First-principles data

compound; space group; method; result; expt.
TlLa₂Cl₇; C2/m; hybrid DFT (HSE06); "calculated minimum direct energy gap 5.66 eV; calculated band-gap energy (incl. SOC) 5.22 eV; calculated min. direct gap (incl. SOC) 5.22 eV"; -
HgZn3(CO3)4; R32; hybrid DFT (HSE06); "calculated minimum direct energy gap 4.54 eV; calculated band-gap energy (incl. SOC) 3.98 eV; calculated min. direct gap (incl. SOC) 4.54 eV"; -
K₃RuCl₆; P2₁/c; r2SCAN+rVV10; calculated minimum direct energy gap 0.59 eV; -
MgRh₂SnO₆; R3; hybrid DFT (HSE06); "calculated minimum direct energy gap 3.07 eV; calculated band-gap energy (incl. SOC) 3.01 eV; calculated min. direct gap (incl. SOC) 3.05 eV"; -
SrRu₂O₆; P3̄1m; GW (G0W0 from r2SCAN); "calculated minimum direct energy gap 1.75 eV; Z(VBM) 0.69; QP weight at the CBM 0.68"; band gap 0.4 eV (single crystal, 10 K, Ru L3 RIXS)
CsFeP₂S₇; C2; r2SCAN+rVV10; calculated minimum direct energy gap 0.92 eV; -
SrV(PO4)2; C2/m; hybrid DFT (HSE06); calculated minimum direct energy gap 3.19 eV; -
Cs₂NaTlBi₂; Ibam; r2SCAN+rVV10; "calculated minimum direct energy gap 0.32 eV; calculated band-gap energy (incl. SOC) 0.00 eV"; -
Tl₂InGaBr₄; P2/m; hybrid DFT (HSE06); "calculated minimum direct energy gap 1.85 eV; calculated band-gap energy (incl. SOC) 1.73 eV; calculated min. direct gap (incl. SOC) 1.73 eV"; -
PdSnTe3; C2/m; hybrid DFT (HSE06); "calculated minimum direct energy gap 0.91 eV; calculated band-gap energy (incl. SOC) 0.52 eV; calculated min. direct gap (incl. SOC) 0.82 eV"; -
Ta₃SeI₇; P6₃mc; r2SCAN+rVV10; "calculated minimum direct energy gap 0.74 eV; calculated band-gap energy (incl. SOC) 0.70 eV"; -
elpasolite Rb₂NaYF₆; -; hybrid DFT (HSE06); "calculated minimum direct energy gap 8.84 eV; calculated band-gap energy (incl. SOC) 8.83 eV"; -
BaAg₂U₂S₇; I4/mmm; hybrid DFT (HSE06); calculated minimum direct energy gap 0.57 eV; -
double perovskite Ba₂CaWO₆; Fm3̄m; GW (G0W0 from r2SCAN); "calculated minimum direct energy gap 4.81 eV; Z(VBM) 0.75; QP weight at the CBM 0.81; calculated band-gap energy (incl. SOC) 4.74 eV; calculated min. direct gap (incl. SOC) 4.80 eV"; Ba2CaWO6 (I4/m): band gap 3.6 eV (powder, diffuse reflectance)
K2HfSi3O9; P63/m; hybrid DFT (HSE06); "calculated minimum direct energy gap 6.84 eV; calculated band-gap energy (incl. SOC) 6.66 eV; calculated min. direct gap (incl. SOC) 6.83 eV"; -
C9H14ClN3O3; P21; r2SCAN+rVV10; calculated minimum direct energy gap 3.66 eV; -
KNa₄SnSb₃; P2₁/c; hybrid DFT (HSE06); "calculated minimum direct energy gap 1.11 eV; calculated band-gap energy (incl. SOC) 0.71 eV; calculated min. direct gap (incl. SOC) 1.02 eV"; -
CeNpBr₆; C2/m; r2SCAN+rVV10; calculated minimum direct energy gap 1.09 eV; -
Ag₂GeO₄; Fddd; hybrid DFT (HSE06); calculated minimum direct energy gap 1.56 eV; -
K₃YTa₂O₈; P3̄m1; hybrid DFT (HSE06); "calculated minimum direct energy gap 5.93 eV; calculated band-gap energy (incl. SOC) 5.86 eV; calculated min. direct gap (incl. SOC) 5.89 eV"; -
CsTlY2Se4; P-6m2; hybrid DFT (HSE06); "calculated minimum direct energy gap 3.04 eV; calculated band-gap energy (incl. SOC) 2.17 eV; calculated min. direct gap (incl. SOC) 2.95 eV"; -
K₃NaU₂S₆; C2/m; hybrid DFT (HSE06); calculated minimum direct energy gap 2.42 eV; -
CdVF6; P-1; hybrid DFT (HSE06); calculated minimum direct energy gap 3.31 eV; -
Sr₂ScWO₆; P1̄; hybrid DFT (HSE06); calculated minimum direct energy gap 1.05 eV; -
BaPbOsO6; P312; hybrid DFT (HSE06); "calculated minimum direct energy gap 1.36 eV; calculated band-gap energy (incl. SOC) 0.94 eV; calculated min. direct gap (incl. SOC) 1.02 eV"; -
C₄H₂₀MnN₄O₁₈V₆; P1̄; hybrid DFT (HSE06); calculated minimum direct energy gap 2.93 eV; -
C₁₁H₇ClFN₃O; Cc; hybrid DFT (HSE06); "calculated minimum direct energy gap 3.30 eV; calculated band-gap energy (incl. SOC) 3.30 eV"; -
C₂₀H₁₀N₄O₄; Cmce; r2SCAN+rVV10; calculated minimum direct energy gap 1.39 eV; -
C₁₂H₁₈N₂O₂; P2₁/c; hybrid DFT (HSE06); "calculated minimum direct energy gap 6.18 eV; calculated band-gap energy (incl. SOC) 6.12 eV"; -
Ge₃As₄; P4̄3m; DFT (r2SCAN); calculated minimum direct energy gap 0.48 eV; -
C12H14Cl4N2O2U; P-1; hybrid DFT (HSE06); "calculated minimum direct energy gap 4.28 eV; calculated band-gap energy (incl. SOC) 3.94 eV; calculated min. direct gap (incl. SOC) 3.95 eV"; -
Na₂TlCrF₈; Cmmm; hybrid DFT (HSE06); "calculated minimum direct energy gap 3.37 eV; calculated band-gap energy (incl. SOC) 3.30 eV"; -